1. InLa₃C (space group Pm3̄m, cubic): DFT (PBEsol) lattice constant a 5.165 Å; vs experiment: a = 5.197 Å
2. (100)-oriented T′-phase CuLa₂O₄ surface, 5.9 Å film: DFT (PBEsol) (remark: doubtful) N(E) within ~0.2 eV of EF 0.226 states/eV per atom
3. anatase-type ZrO2 (space group I41/amd): AM05 calculated band gap Eg 3.92 eV; vs experiment: ZrO2 (phase not stated): band gap = 5.8 eV (indirect)
4. (110)-oriented HfSi₂C₃ surface (space group Cmc2₁, orthorhombic), 14.9 Å film: DFT (r2SCAN) ionization energy 3.79 eV
5. (010)-oriented Ga₂Te₃ surface (space group Cc, monoclinic), 12.9 Å film: DFT (PBE) CBM depth below vacuum 4.31 eV
6. (101̄0)-oriented Pb₃STe₂ surface (space group P3̄m1, trigonal), 11.7 Å film: HSE03 calculated minimum direct energy gap 0.815 eV
7. Sn₂SeS (space group P4/mmm, tetragonal): revPBE V/N 27.6 A^3/atom
8. Ge₃SeS₅ (space group C2, monoclinic): DFT (PBE) formation energy from the elements -0.32 eV/atom
9. tetragonal scheelite VBiO₄ (space group I4₁/a, tetragonal): mBJ calculated band gap Eg 2.60 eV
10. ZnHg₂CdTe₄ (space group I4̄, tetragonal), neutral Cd-on-Zn antisite defect, 32-atom cell, from the pure elements: DFT (PBE) (remark: doubtful: it includes the strain energy of another functional's geometry) defect formation energy 0.15 eV
11. MnVN (space group I4₁md, tetragonal): PET-OMat-S (machine-learned potential) (remark: without LO-TO splitting) maximum zone-center phonon frequency (no LO-TO splitting) 644 cm^-1
12. (100)-oriented NiPtGe₂ surface (space group Pmn2₁, orthorhombic), 3.6 Å film: DFT (PBEsol) ⟨dNN⟩ 2.461 Å, slab thickness d between the centres of the outermost atoms 2.784 Å, separation of the closest pair of atoms 2.461 Å
13. NbTiC₂ (space group R3̄m, rhombohedral), B on the C site, 1 in 14: DFT (PBEsol) substitution energy 0.47 eV
14. (110)-oriented face-centered cubic Ti surface, 10.0 Å film: SCAN (remark: doubtful: it includes the strain energy of another functional's geometry) E_surf 2.06 J/m^2; vs experiment: Ti (P63/mmc): mean surface energy = 1.7 J/m²
15. AlIn₂N₂P (space group P3m1, trigonal): DFT (PBEsol) N(E) within ~0.4 eV of EF 0.070 states/eV per atom
16. (112̄0)-oriented trigonal Ti₂C surface (space group R3̄m, rhombohedral), 4.6 Å film: DFT (PBE) E_surf 2.87 J/m^2